Calculated properties

| Formula | Symmetry | Theory | ΔHf [eV/atom] | experiment |
|---|---|---|---|---|
| sodium monosilicide | P4̄3n, No. 218 | r2SCAN | -0.07 | - |
| Sc₅Pt₃C | P6₃/mcm, No. 193 | r2SCAN | -1.06 | - |
| Sn3Ir2Te3 | R-3 | r2SCAN+rVV10 | -0.41 | - |
| iodine(V) oxide | P1̄, No. 2 | r2SCAN+D4 | -0.20 | I2O5 (P21/c): formation enthalpy -158.1 kJ/mol |
| ZrTi₃Be₃Si₃ | Amm2, No. 38 | r2SCAN | -0.64 | - |
| K₂SiN₂ | Ibam, No. 72 | r2SCAN | -0.71 | - |
| Fr₃Ra₂SbBr₄ | R3̄m, No. 166 | r2SCAN+rVV10 | -1.82 | - |
| BaMg₂MnS₄ | I4̄2m, No. 121 | r2SCAN | -1.60 | - |